Relaxed structures from a DFT study of Pt on Zr's site in ZrSiO4 (I41/amd)

They can include metastable forms and reference structures, such as a clean host or a free molecule. Learned potentials proposed many of the starting structures, and made any amorphous part.

A periodic cell (O64PtSi16Zr15, charge +2, net moment 2 μB), relaxed in DD-RSH-CAM with forces of up to 0.26 eV/Å left:
96
Lattice="6.6226 -6.6226 5.988 6.6226 6.6226 5.988 -6.6226 -6.6226 5.988" pbc="T T T"
O -1.177 -1.666 2.649
O 1.232 -1.669 2.664
Si 0.025 -1.656 3.736
Zr 3.289 1.645 3.75
O 3.378 -2.859 4.17
O 3.347 -0.451 4.168
O 0.016 -2.856 4.823
O 0.016 -0.448 4.811
Si 3.38 -1.652 5.245
Zr -0.009 -4.949 5.269
O -4.548 -4.957 5.662
O -2.122 -4.974 5.673
O 4.516 -4.964 5.658
O 2.101 -4.949 5.659
O 2.09 1.639 5.658
O 4.5 1.644 5.656
O 2.154 -1.658 6.315
O 4.56 -1.66 6.378
Si -3.337 -4.956 6.739
Si 3.306 -4.957 6.739
Zr 0.038 -1.655 6.713
Si 3.296 1.643 6.739
Zr 6.646 4.918 6.764
O 6.513 -3.642 7.148
O -0.006 -6.161 7.166
O 6.615 -6.098 7.159
O -0.004 -3.741 7.161
Pt 6.394 -1.623 7.199
O 6.487 0.36 7.214
O 6.616 2.783 7.163
O -3.333 -6.152 7.831
O 3.318 -6.171 7.808
O -3.357 -3.701 7.767
O 3.303 -3.747 7.82
O 3.292 0.435 7.828
O 3.305 2.853 7.814
Zr -3.294 -8.278 8.231
Zr 3.347 -8.28 8.187
Si -0.012 -4.952 8.24
Si 6.592 -4.886 8.239
Zr 3.202 -1.663 8.256
Si 6.587 1.608 8.272
O 1.251 -8.252 8.622
O -1.186 -8.245 8.626
O 7.797 -1.636 8.622
O -1.197 -1.671 8.682
O 1.191 -1.675 8.657
O 5.403 -1.683 8.798
O 1.196 -4.959 9.314
O -1.228 -4.94 9.308
O 5.4 -4.92 9.328
O 7.814 -4.901 9.297
O 7.813 1.611 9.321
O 5.393 1.638 9.355
Si 0.039 -8.168 9.658
Zr 3.297 -4.957 9.73
Zr 3.302 1.644 9.739
Zr 9.91 1.663 9.74
Si 0.004 -1.699 9.758
Si 6.705 -1.658 9.844
O 3.371 -9.503 10.139
O 3.37 -7.061 10.136
O 9.934 -2.856 10.14
O 9.937 -0.459 10.146
O 3.296 -2.86 10.156
O 3.292 -0.458 10.155
O 0.151 -9.594 10.557
O 0.014 -7.07 10.779
O 0.011 -2.893 10.835
O 0.02 -0.491 10.834
O 6.682 -2.872 10.856
O 6.665 -0.439 10.851
Si 3.469 -8.281 11.15
Zr -0.03 -11.709 11.231
Zr -0.028 -5.014 11.219
Zr 6.612 -4.981 11.239
Si 3.311 -1.659 11.242
Si 9.95 -1.66 11.232
O 2.08 -5.008 11.653
O 4.505 -4.971 11.657
O 2.117 -8.298 12.19
O 4.556 -8.275 12.32
O 2.107 -1.661 12.322
O 4.53 -1.657 12.301
O 8.749 -1.659 12.306
O 11.167 -1.661 12.298
Si 3.29 -4.987 12.726
Zr 6.638 -1.656 12.75
O 6.633 -6.193 13.15
O 6.591 -3.768 13.166
O 3.264 -6.234 13.766
O 3.298 -3.789 13.819
Si 6.591 -4.983 14.226
Zr 3.416 -8.28 14.276
O 5.383 -5.05 15.3
O 7.789 -4.944 15.325

A periodic cell (O64PtSi16Zr15), relaxed in DD-RSH-CAM with forces of up to 0.15 eV/Å left:
96
Lattice="6.6226 -6.6226 5.988 6.6226 6.6226 5.988 -6.6226 -6.6226 5.988" pbc="T T T"
O -1.209 -1.659 2.657
O 1.209 -1.659 2.656
Si 0 -1.659 3.726
Zr 3.321 1.649 3.749
O 3.355 -2.866 4.17
O 3.355 -0.453 4.17
O 0 -2.86 4.812
O 0 -0.458 4.812
Zr 0 -4.949 5.262
Si 3.406 -1.659 5.253
O -4.521 -4.966 5.655
O -2.105 -4.963 5.669
O 2.105 -4.964 5.67
O 4.521 -4.967 5.656
O 2.106 1.645 5.67
O 4.522 1.648 5.656
O 2.157 -1.659 6.31
O 4.595 -1.66 6.36
Si -3.321 -4.966 6.738
Si 3.32 -4.966 6.739
Zr 0.001 -1.661 6.704
Si 3.321 1.647 6.739
Zr 6.622 4.963 6.722
O 0 -3.738 7.14
O 0 -6.155 7.17
O 6.623 -6.105 7.158
O 6.623 -3.662 7.205
Pt 6.623 -1.659 7.224
O 6.623 0.343 7.205
O 6.623 2.788 7.157
O -3.321 -6.173 7.818
O 3.321 -6.174 7.818
O -3.327 -3.756 7.813
O 3.327 -3.755 7.813
O 3.326 0.437 7.813
O 3.321 2.855 7.818
Zr -3.297 -8.281 8.24
Zr 3.297 -8.282 8.236
Si 0 -4.939 8.232
Zr 3.25 -1.659 8.218
Si 6.623 -4.923 8.253
Si 6.623 1.605 8.252
O -1.208 -8.283 8.623
O 1.208 -8.283 8.624
O -1.197 -1.659 8.641
O 1.197 -1.659 8.641
O 5.418 -1.66 8.741
O 7.828 -1.66 8.741
O -1.22 -4.898 9.287
O 1.219 -4.898 9.287
O 5.416 -4.943 9.33
O 7.83 -4.943 9.33
O 5.417 1.624 9.331
O 7.829 1.624 9.331
Si 0 -8.282 9.734
Zr 3.3 -4.974 9.736
Si 0 -1.659 9.742
Zr 3.303 1.654 9.736
Zr 9.943 1.655 9.738
Si 6.622 -1.66 9.869
O 3.316 -2.863 10.145
O 9.93 -2.863 10.145
O 3.316 -0.456 10.145
O 9.93 -0.457 10.145
O 3.268 -9.487 10.158
O 3.268 -7.077 10.158
O 0 -9.6 10.619
O 0 -6.964 10.618
O 0 -2.866 10.816
O 0 -0.453 10.816
O 6.622 -2.882 10.869
O 6.622 -0.437 10.868
Zr 0 -11.526 11.195
Si 3.216 -8.282 11.243
Zr 0 -5.038 11.196
Zr 6.624 -4.992 11.247
Si 3.307 -1.659 11.228
Si 9.938 -1.659 11.228
O 2.102 -4.975 11.643
O 4.518 -4.978 11.658
O 2.027 -8.282 12.349
O 4.466 -8.281 12.299
O 2.101 -1.659 12.304
O 4.517 -1.66 12.301
O 8.727 -1.66 12.3
O 11.145 -1.659 12.303
Si 3.302 -4.976 12.726
Zr 6.624 -1.659 12.801
O 6.623 -6.203 13.127
O 6.622 -3.788 13.158
O 3.297 -6.186 13.801
O 3.302 -3.768 13.806
Zr 3.373 -8.282 14.207
Si 6.623 -5.002 14.221
O 5.403 -5.043 15.274
O 7.843 -5.042 15.275

A periodic cell (O64PtSi16Zr15, charge -1, net moment 1 μB), relaxed in DD-RSH-CAM with forces of up to 0.22 eV/Å left:
96
Lattice="6.6226 -6.6226 5.988 6.6226 6.6226 5.988 -6.6226 -6.6226 5.988" pbc="T T T"
O -1.189 -1.66 2.656
O 1.224 -1.66 2.662
Si 0.019 -1.659 3.733
Zr 3.314 1.662 3.745
O 3.343 -2.866 4.167
O 3.343 -0.452 4.167
O 0.027 -2.873 4.801
O 0.027 -0.446 4.801
Si 3.365 -1.659 5.25
Zr 0.003 -4.964 5.258
O -2.104 -4.973 5.674
O 2.101 -4.958 5.671
O 4.51 -4.967 5.654
O -4.523 -4.946 5.667
O 2.101 1.64 5.671
O 4.509 1.649 5.655
O 2.132 -1.659 6.308
O 4.531 -1.658 6.367
Si -3.318 -4.968 6.742
Si 3.314 -4.962 6.741
Zr 0.027 -1.657 6.728
Si 3.314 1.643 6.742
Zr 6.626 4.964 6.734
O 0.009 -3.75 7.148
O 0 -6.159 7.182
O 6.62 -6.12 7.167
O 6.548 -3.693 7.167
Pt 6.475 -1.661 7.15
O 6.547 0.376 7.167
O 6.619 2.801 7.167
O -3.32 -6.178 7.817
O 3.318 -6.172 7.814
O -3.298 -3.768 7.823
O 3.314 -3.756 7.822
O 3.315 0.438 7.823
O 3.318 2.854 7.814
Zr -3.292 -8.282 8.236
Zr 3.317 -8.281 8.234
Si 0.001 -4.945 8.243
Si 6.605 -4.917 8.243
Si 6.605 1.599 8.243
Zr 3.272 -1.66 8.258
O -1.197 -8.282 8.622
O 1.225 -8.282 8.628
O -1.207 -1.66 8.655
O 1.196 -1.66 8.66
O 7.797 -1.659 8.714
O 5.271 -1.659 8.96
O -1.223 -4.906 9.294
O 1.224 -4.912 9.294
O 5.411 -4.935 9.336
O 7.824 -4.926 9.312
O 5.409 1.617 9.336
O 7.824 1.607 9.312
Si 0.014 -8.282 9.731
Zr 3.303 -4.97 9.74
Si -0.012 -1.659 9.749
Zr 9.937 1.643 9.734
Zr 3.3 1.652 9.742
Si 6.614 -1.66 9.846
O 3.344 -9.488 10.143
O 3.344 -7.076 10.143
O 3.242 -2.878 10.183
O 9.924 -2.868 10.155
O 9.924 -0.45 10.155
O 3.243 -0.441 10.183
O 0.004 -9.601 10.612
O 0.004 -6.962 10.611
O -0.001 -2.864 10.828
O -0.001 -0.454 10.828
O 6.665 -2.876 10.888
O 6.665 -0.443 10.887
Zr -0.007 -11.522 11.209
Si 3.356 -8.282 11.234
Zr -0.007 -5.041 11.206
Zr 6.624 -4.978 11.245
Si 3.29 -1.659 11.242
Si 9.937 -1.659 11.226
O 2.099 -4.995 11.655
O 4.518 -4.968 11.661
O 4.613 -8.282 12.269
O 2.096 -1.659 12.331
O 4.516 -1.659 12.296
O 8.742 -1.659 12.315
O 11.148 -1.659 12.302
O 2.236 -8.281 12.362
Si 3.305 -4.974 12.73
Zr 6.636 -1.659 12.778
O 6.631 -6.19 13.136
O 6.623 -3.782 13.169
O 3.324 -6.172 13.812
O 3.301 -3.763 13.805
Zr 3.325 -8.282 14.173
Si 6.623 -4.996 14.231
O 5.4 -5.034 15.283
O 7.845 -5.028 15.283

A periodic cell (O64PtSi16Zr15, charge -2), relaxed in DD-RSH-CAM with forces of up to 0.10 eV/Å left:
96
Lattice="6.6226 -6.6226 5.988 6.6226 6.6226 5.988 -6.6226 -6.6226 5.988" pbc="T T T"
O -1.216 -1.653 2.674
O 1.216 -1.653 2.675
Si 0 -1.653 3.736
Zr 3.323 1.67 3.737
O 3.365 -2.857 4.174
O 3.365 -0.448 4.173
O 0 -2.868 4.798
O 0 -0.438 4.798
Zr 0 -4.979 5.23
Si 3.37 -1.652 5.27
O -4.515 -4.961 5.647
O 4.515 -4.96 5.647
O 4.516 1.655 5.647
O -2.104 -4.96 5.655
O 2.105 -4.96 5.654
O 2.104 1.655 5.654
O 2.113 -1.653 6.29
O 4.527 -1.653 6.415
Si -3.316 -4.96 6.73
Si 3.317 -4.959 6.73
Zr 0 -1.652 6.726
Pt 6.624 -1.651 6.725
Si 3.316 1.653 6.729
Zr 6.623 4.97 6.735
O 6.623 -3.753 7.044
O 6.623 0.449 7.044
O 0.001 -3.745 7.119
O 6.623 -6.164 7.17
O 0.001 -6.149 7.167
O 6.623 2.859 7.17
O -3.315 -6.171 7.806
O 3.315 -6.171 7.806
O -3.316 -3.761 7.812
O 3.316 -3.761 7.813
O 3.316 0.455 7.812
O 3.315 2.865 7.805
Zr -3.297 -8.276 8.226
Zr 3.298 -8.276 8.229
Si 0 -4.931 8.222
Si 6.623 -4.908 8.19
Si 6.623 1.603 8.191
Zr 3.362 -1.652 8.261
O -1.217 -8.275 8.559
O 1.217 -8.275 8.558
O -1.204 -1.654 8.637
O 1.204 -1.653 8.637
O 5.263 -1.653 8.98
O 7.983 -1.653 8.981
O -1.228 -4.878 9.266
O 1.228 -4.878 9.266
O 5.418 -4.912 9.286
O 7.828 -4.912 9.286
O 5.417 1.607 9.286
O 7.829 1.607 9.286
Si 0.001 -8.275 9.652
Zr 3.3 -4.952 9.726
Si 0 -1.653 9.723
Zr 3.3 1.647 9.724
Zr 9.946 1.647 9.721
Si 6.623 -1.653 9.796
O 3.258 -9.481 10.162
O 3.258 -7.07 10.161
O 3.226 -2.88 10.181
O 10.02 -2.88 10.181
O 3.226 -0.425 10.181
O 10.02 -0.425 10.182
O 0 -9.635 10.467
O 0 -6.915 10.465
O 0 -2.856 10.81
O 0 -0.45 10.81
O 6.623 -2.871 10.887
O 6.623 -0.435 10.888
Zr 0.001 -11.539 11.185
Zr 0.001 -5.012 11.187
Zr 6.622 -4.95 11.221
Si 3.279 -1.653 11.226
Si 9.967 -1.653 11.225
Si 3.253 -8.275 11.257
O 2.108 -4.968 11.636
O 4.519 -4.968 11.643
O 4.509 -8.276 12.278
O 2.091 -1.652 12.327
O 4.498 -1.652 12.281
O 8.749 -1.652 12.281
O 11.153 -1.652 12.327
O 2.097 -8.276 12.403
Si 3.307 -4.968 12.718
Zr 6.623 -1.653 12.715
O 6.623 -6.184 13.108
O 6.623 -3.778 13.155
O 3.307 -6.168 13.8
O 3.308 -3.756 13.793
Zr 3.262 -8.274 14.249
Si 6.623 -4.997 14.21
O 7.851 -5.05 15.254
O 5.395 -5.05 15.254

A periodic cell (O64PtSi16Zr15, charge -3, net moment 1 μB), relaxed in DD-RSH-CAM:
96
Lattice="6.6226 -6.6226 5.988 6.6226 6.6226 5.988 -6.6226 -6.6226 5.988" pbc="T T T"
O -1.225 -1.648 2.694
O 1.225 -1.648 2.694
Si 0 -1.648 3.743
Zr 3.324 1.673 3.743
O 3.318 -2.858 4.157
O 3.319 -0.442 4.157
O 0 -2.873 4.793
O 0 -0.425 4.794
Zr 0.001 -4.967 5.245
Si 3.276 -1.65 5.248
O 4.511 1.66 5.65
O -4.51 -4.961 5.651
O -2.102 -4.954 5.671
O 2.103 -4.954 5.671
O 4.511 -4.961 5.651
O 2.103 1.654 5.671
O 2.008 -1.649 6.245
O 4.38 -1.648 6.394
Si -3.317 -4.954 6.738
Si 3.318 -4.955 6.738
Zr 0 -1.649 6.743
Pt 6.623 -1.649 6.735
Si 3.318 1.656 6.737
Zr 6.623 4.973 6.732
O 6.623 -3.893 7.082
O 0.001 -3.754 7.133
O 6.623 0.599 7.08
O 6.623 -6.266 7.231
O 0 -6.157 7.176
O 6.623 2.971 7.237
O -3.318 -6.169 7.805
O 3.318 -6.169 7.805
O -3.313 -3.76 7.823
O 3.314 -3.761 7.823
O 3.314 0.464 7.824
O 3.32 2.872 7.802
Zr -3.305 -8.271 8.23
Zr 3.306 -8.271 8.23
Si 6.623 -4.997 8.227
Si 0 -4.94 8.235
Zr 3.373 -1.649 8.241
Si 6.623 1.7 8.229
O -1.218 -8.273 8.582
O 1.219 -8.273 8.582
O -1.211 -1.652 8.655
O 1.211 -1.652 8.655
O 5.244 -1.65 8.997
O 8.002 -1.651 8.998
O 5.414 -4.954 9.316
O 7.832 -4.954 9.317
O -1.233 -4.879 9.267
O 1.234 -4.879 9.267
O 5.414 1.653 9.319
O 7.831 1.653 9.319
Si 0 -8.274 9.683
Zr 3.301 -4.949 9.731
Si 0 -1.65 9.731
Zr 3.298 1.651 9.732
Zr 9.947 1.65 9.731
Si 6.623 -1.65 9.78
O 3.306 -9.48 10.146
O 3.305 -7.065 10.145
O 3.231 -2.885 10.195
O 10.015 -2.885 10.195
O 3.231 -0.415 10.193
O 10.015 -0.415 10.193
O 0 -9.653 10.466
O 0 -6.89 10.459
O 0 -2.861 10.809
O 0 -0.438 10.808
O 6.623 -2.869 10.88
O 6.623 -0.43 10.878
Zr 0.001 -11.523 11.224
Si 3.348 -8.272 11.237
Zr 0 -5.022 11.22
Zr 6.622 -4.955 11.231
Si 3.288 -1.649 11.226
Si 9.958 -1.649 11.227
O 2.112 -4.963 11.637
O 4.52 -4.969 11.659
O 4.616 -8.272 12.233
O 2.102 -1.648 12.328
O 4.505 -1.649 12.286
O 8.741 -1.649 12.286
O 11.144 -1.648 12.329
O 2.243 -8.271 12.382
Si 3.304 -4.967 12.725
Zr 6.623 -1.65 12.723
O 6.623 -6.17 13.121
O 6.623 -3.769 13.162
O 3.309 -6.159 13.812
O 3.303 -3.751 13.79
Zr 3.25 -8.271 14.228
Si 6.623 -4.985 14.224
O 5.388 -5.041 15.256
O 7.858 -5.041 15.256

A periodic cell (O64PtSi16Zr15, charge -4), relaxed in DD-RSH-CAM with forces of up to 0.16 eV/Å left:
96
Lattice="6.6226 -6.6226 5.988 6.6226 6.6226 5.988 -6.6226 -6.6226 5.988" pbc="T T T"
O -1.243 -1.636 2.755
O 1.244 -1.636 2.756
Zr 3.331 1.696 3.741
Si 0 -1.646 3.779
O 3.327 -0.426 4.149
O 3.347 -2.855 4.18
O 0 -0.439 4.844
O 0 -2.85 4.875
Si 3.333 -1.626 5.238
Zr -0.001 -4.973 5.353
O -4.517 -4.993 5.638
O 4.517 -4.993 5.637
O -2.123 -4.952 5.708
O 2.123 -4.953 5.707
O 2.117 1.645 5.694
O 4.531 1.638 5.672
Pt 6.623 -1.389 6.09
O 2.127 -1.658 6.316
O 4.551 -1.543 6.274
Si -3.347 -4.947 6.749
Si 3.347 -4.947 6.749
Zr 6.623 4.979 6.741
Zr -0.001 -1.734 6.796
Si 3.334 1.645 6.754
O 6.623 -3.921 7.07
O 0.001 -6.213 7.173
O 0.001 -3.851 7.184
O 6.623 -6.3 7.279
O 6.623 0.72 7.259
O 6.623 3.084 7.372
O -3.329 -6.154 7.819
O 3.329 -6.154 7.819
O -3.429 -3.723 7.79
O 3.429 -3.723 7.79
O 3.376 0.447 7.831
O 3.333 2.861 7.819
Zr -3.291 -8.272 8.247
Zr 3.291 -8.272 8.249
Si 6.623 -4.999 8.233
Zr 3.422 -1.643 8.243
Si 0 -5.118 8.392
Si 6.623 1.835 8.36
O -1.236 -8.334 8.615
O 1.236 -8.333 8.614
O -1.212 -1.696 8.669
O 1.212 -1.696 8.668
O 5.314 -1.651 8.869
O 7.933 -1.651 8.87
O -1.337 -4.698 9.219
O 1.338 -4.698 9.219
O 5.421 -4.963 9.336
O 7.825 -4.963 9.337
O 5.405 1.739 9.421
O 7.841 1.74 9.422
Zr 3.292 -4.927 9.731
Zr 9.95 1.65 9.749
Si 0 -8.263 9.768
O 0 -6.531 9.753
Si 0 -1.723 9.76
Si 6.623 -1.65 9.766
Zr 3.297 1.649 9.75
O 3.296 -7.048 10.137
O 0.001 -9.885 10.188
O 3.276 -9.478 10.168
O 3.293 -2.866 10.198
O 9.953 -2.866 10.198
O 3.287 -0.432 10.188
O 9.959 -0.432 10.188
O 0 -0.483 10.814
O 0 -2.903 10.871
O 6.623 -2.87 10.866
O 6.623 -0.443 10.868
Zr 0.001 -11.54 11.212
Si 3.29 -8.249 11.226
Si 3.308 -1.646 11.245
Si 9.938 -1.646 11.245
Zr 0.001 -5.204 11.316
Zr 6.622 -4.983 11.252
O 2.093 -4.985 11.66
O 4.507 -4.977 11.682
O 4.495 -8.281 12.303
O 2.071 -8.166 12.261
O 4.518 -1.652 12.307
O 8.728 -1.652 12.308
O 2.12 -1.64 12.338
O 11.126 -1.64 12.339
Si 3.289 -4.977 12.743
Zr 6.622 -1.691 12.766
O 6.623 -6.224 13.116
O 6.624 -3.822 13.167
O 3.247 -6.176 13.819
O 3.29 -3.762 13.807
Zr 3.202 -8.266 14.23
Si 6.623 -5.043 14.237
O 5.349 -5.184 15.211
O 7.898 -5.184 15.21

A periodic cell (O64PtSi16Zr15, charge +1, net moment 1 μB), relaxed in DD-RSH-CAM with forces of up to 0.14 eV/Å left:
96
Lattice="6.6226 -6.6226 5.988 6.6226 6.6226 5.988 -6.6226 -6.6226 5.988" pbc="T T T"
O -1.203 -1.65 2.663
O 1.203 -1.65 2.663
Si 0 -1.658 3.741
Zr 3.309 1.649 3.75
O 3.362 -2.863 4.165
O 3.367 -0.453 4.168
O 0 -2.863 4.821
O 0 -0.46 4.825
Zr 0.001 -4.949 5.257
Si 3.415 -1.66 5.252
O -4.523 -4.968 5.663
O -2.102 -4.965 5.667
O 2.104 -4.963 5.667
O 4.525 -4.969 5.662
O 2.114 1.643 5.666
O 4.535 1.66 5.665
O 2.173 -1.661 6.315
O 4.627 -1.649 6.339
Si -3.316 -4.966 6.74
Si 3.318 -4.966 6.739
Zr 0 -1.661 6.708
Si 3.324 1.65 6.742
Zr 6.623 5.007 6.752
O 0.003 -6.168 7.172
O 6.623 -6.099 7.164
O -0.001 -3.744 7.161
O 6.622 -3.661 7.208
Pt 6.621 -1.665 7.217
O 6.623 0.355 7.162
O 6.623 2.801 7.159
O -3.316 -6.175 7.821
O 3.316 -6.175 7.82
O -3.316 -3.757 7.818
O 3.319 -3.757 7.818
O 3.329 0.437 7.812
O 3.324 2.858 7.819
Zr -3.321 -8.283 8.232
Zr 3.32 -8.284 8.232
Si 0.003 -4.955 8.236
Zr 3.249 -1.657 8.222
Si 6.623 1.596 8.246
Si 6.623 -4.913 8.263
O -1.211 -8.3 8.605
O 1.212 -8.304 8.604
O -1.198 -1.649 8.642
O 1.198 -1.649 8.642
O 5.415 -1.655 8.734
O 7.83 -1.655 8.733
O -1.196 -4.958 9.325
O 1.202 -4.945 9.323
O 5.417 -4.943 9.336
O 7.83 -4.943 9.335
O 5.418 1.617 9.32
O 7.829 1.617 9.32
Si 0 -8.419 9.647
Zr 3.314 -4.973 9.736
Si 0 -1.631 9.731
Zr 3.302 1.655 9.736
Zr 9.944 1.655 9.737
Si 6.623 -1.659 9.856
O 3.3 -2.862 10.146
O 9.947 -2.863 10.146
O 3.309 -0.457 10.143
O 9.937 -0.457 10.142
O 3.262 -9.485 10.153
O 3.254 -7.075 10.154
O -0.019 -7.009 10.565
O 0.002 -9.596 10.659
O -0.001 -2.84 10.813
O 0 -0.443 10.822
O 6.623 -2.88 10.86
O 6.623 -0.439 10.861
Zr 0.001 -11.564 11.207
Si 3.206 -8.282 11.238
Zr 0.001 -4.865 11.237
Si 3.299 -1.658 11.228
Si 9.947 -1.658 11.228
Zr 6.623 -4.996 11.253
O 2.088 -4.965 11.654
O 4.509 -4.979 11.654
O 1.991 -8.267 12.322
O 4.448 -8.283 12.303
O 2.089 -1.655 12.305
O 4.512 -1.658 12.297
O 8.734 -1.659 12.296
O 11.157 -1.655 12.305
Si 3.3 -4.973 12.73
Zr 6.624 -1.663 12.75
O 6.623 -6.204 13.13
O 6.623 -3.786 13.157
O 3.294 -6.185 13.801
O 3.3 -3.765 13.807
Zr 3.374 -8.279 14.21
Si 6.623 -5.004 14.221
O 5.407 -5.031 15.282
O 7.839 -5.032 15.282

A periodic cell (O64PtSi16Zr15, charge +2), relaxed in DD-RSH-CAM with forces of up to 0.22 eV/Å left:
96
Lattice="6.6226 -6.6226 5.988 6.6226 6.6226 5.988 -6.6226 -6.6226 5.988" pbc="T T T"
O -1.212 -1.644 2.662
O 1.212 -1.644 2.662
Si 0 -1.641 3.731
Zr 3.303 1.659 3.736
O 3.407 -2.858 4.173
O 3.383 -0.436 4.18
O -0.001 -2.835 4.832
O 0 -0.438 4.808
Si 3.425 -1.648 5.23
Zr 0 -4.939 5.253
O -4.511 -4.987 5.649
O 4.512 -4.987 5.649
O 2.11 1.652 5.649
O -2.096 -4.955 5.661
O 2.097 -4.955 5.661
O 4.532 1.667 5.659
O 2.229 -1.658 6.323
O 4.654 -1.65 6.398
Si -3.31 -4.964 6.734
Si 3.311 -4.964 6.734
Zr 0 -1.653 6.693
Si 3.317 1.655 6.735
Zr 6.624 5.007 6.754
Pt 6.619 -1.53 6.934
O 0 -6.164 7.143
O 6.621 -3.6 7.082
O 6.626 0.445 7.115
O 6.622 2.84 7.145
O 6.623 -6.061 7.157
O 0 -3.741 7.179
O -3.314 -6.168 7.823
O 3.315 -6.168 7.823
O -3.307 -3.746 7.811
O 3.308 -3.747 7.811
O 3.345 0.43 7.797
O 3.304 2.861 7.82
Zr -3.302 -8.273 8.232
Zr 3.3 -8.274 8.23
Si 0 -4.974 8.233
Si 6.623 -4.834 8.212
Zr 3.22 -1.653 8.263
Si 6.623 1.666 8.254
O -1.193 -1.654 8.635
O 1.194 -1.654 8.635
O 5.488 -1.616 8.589
O 7.757 -1.626 8.588
O -1.199 -8.226 8.67
O 1.199 -8.224 8.671
O -1.191 -5.003 9.336
O 1.191 -5.004 9.336
O 5.417 -4.875 9.292
O 7.829 -4.873 9.292
O 5.413 1.65 9.309
O 7.833 1.653 9.31
Si 0 -8.45 9.727
Zr 3.319 -4.964 9.725
Si 0.001 -1.661 9.729
Zr 3.29 1.652 9.73
Zr 9.956 1.652 9.731
Si 6.623 -1.633 9.792
O 3.329 -2.851 10.139
O 9.919 -2.85 10.139
O 3.356 -0.466 10.134
O 9.891 -0.466 10.134
O 3.217 -9.479 10.162
O 3.241 -7.061 10.169
O 0.002 -9.783 10.516
O 0 -2.872 10.798
O 6.62 -2.849 10.804
O 0 -0.489 10.83
O 6.626 -0.42 10.803
O -0.003 -7.381 11.042
Zr 0.001 -11.634 11.179
Si 3.197 -8.271 11.221
Zr 6.624 -4.968 11.219
Zr 0.001 -4.884 11.213
Si 3.321 -1.655 11.238
Si 9.926 -1.655 11.238
O 2.093 -4.955 11.647
O 4.514 -4.972 11.638
O 4.395 -8.28 12.312
O 2.102 -1.65 12.299
O 4.529 -1.655 12.314
O 8.718 -1.657 12.314
O 11.145 -1.65 12.299
O 1.964 -8.27 12.385
Si 3.306 -4.968 12.724
Zr 6.624 -1.645 12.771
O 6.623 -6.206 13.09
O 6.623 -3.774 13.164
O 3.277 -6.192 13.787
O 3.32 -3.761 13.807
Zr 3.403 -8.277 14.249
Si 6.623 -5.023 14.205
O 5.392 -5.119 15.245
O 7.854 -5.12 15.246

A periodic cell (O64PtSi16Zr15, charge +2, net moment 2 μB), relaxed in HSE06 with forces of up to 0.20 eV/Å left:
96
Lattice="6.6226 -6.6226 5.988 6.6226 6.6226 5.988 -6.6226 -6.6226 5.988" pbc="T T T"
O -1.19 -1.663 2.657
O 1.237 -1.666 2.664
Si 0.024 -1.656 3.739
Zr 3.289 1.647 3.751
O 3.373 -2.868 4.171
O 3.347 -0.443 4.168
O 0.018 -2.863 4.825
O 0.018 -0.439 4.814
Si 3.379 -1.653 5.244
Zr -0.011 -4.946 5.266
O -4.553 -4.97 5.657
O -2.114 -4.975 5.671
O 2.089 -4.95 5.661
O 4.517 -4.966 5.659
O 2.081 1.641 5.658
O 4.507 1.647 5.657
O 2.149 -1.657 6.317
O 4.571 -1.66 6.371
Si -3.339 -4.963 6.736
Si 3.302 -4.959 6.742
Zr 0.04 -1.656 6.718
Si 3.295 1.646 6.74
Zr 6.647 4.93 6.762
O 6.523 -3.652 7.134
O -0.008 -6.171 7.164
O 6.612 -6.115 7.162
O -0.005 -3.736 7.163
Pt 6.416 -1.622 7.167
O 6.496 0.366 7.196
O 6.616 2.798 7.159
O -3.33 -6.161 7.832
O 3.315 -6.178 7.815
O -3.365 -3.697 7.763
O 3.303 -3.741 7.821
O 3.293 0.431 7.829
O 3.304 2.863 7.817
Zr -3.292 -8.279 8.233
Zr 3.345 -8.28 8.193
Si -0.014 -4.957 8.239
Si 6.593 -4.892 8.238
Zr 3.216 -1.661 8.255
Si 6.59 1.614 8.267
O -1.192 -8.257 8.641
O 1.259 -8.255 8.623
O 7.815 -1.635 8.622
O -1.198 -1.67 8.675
O 1.203 -1.672 8.655
O 5.406 -1.69 8.78
O 1.2 -4.966 9.316
O -1.235 -4.947 9.311
O 5.393 -4.921 9.327
O 7.822 -4.9 9.297
O 5.388 1.641 9.35
O 7.821 1.612 9.318
Si 0.045 -8.21 9.677
Zr 3.294 -4.954 9.736
Zr 3.305 1.644 9.74
Zr 9.908 1.663 9.739
Si 0.007 -1.695 9.757
Si 6.703 -1.657 9.839
O 3.358 -9.51 10.147
O 3.35 -7.053 10.148
O 9.932 -2.863 10.139
O 9.933 -0.45 10.145
O 3.304 -2.865 10.153
O 3.303 -0.45 10.151
O 0.158 -9.614 10.57
O 0.036 -7.093 10.796
O 0.012 -2.899 10.833
O 0.022 -0.479 10.831
O 6.663 -0.428 10.844
O 6.683 -2.88 10.852
Zr -0.032 -11.691 11.234
Si 3.441 -8.281 11.163
Zr -0.025 -5.01 11.221
Zr 6.61 -4.981 11.239
Si 3.315 -1.657 11.242
Si 9.95 -1.659 11.232
O 2.071 -4.994 11.651
O 4.512 -4.967 11.656
O 2.1 -8.313 12.223
O 4.554 -8.275 12.318
O 2.104 -1.659 12.32
O 4.54 -1.655 12.305
O 8.739 -1.657 12.305
O 11.174 -1.659 12.298
Si 3.288 -4.98 12.724
Zr 6.637 -1.652 12.752
O 6.63 -6.198 13.153
O 6.589 -3.755 13.161
O 3.258 -6.236 13.762
O 3.299 -3.776 13.818
Si 6.581 -4.976 14.222
Zr 3.409 -8.276 14.264
O 5.372 -5.041 15.301
O 7.795 -4.931 15.318
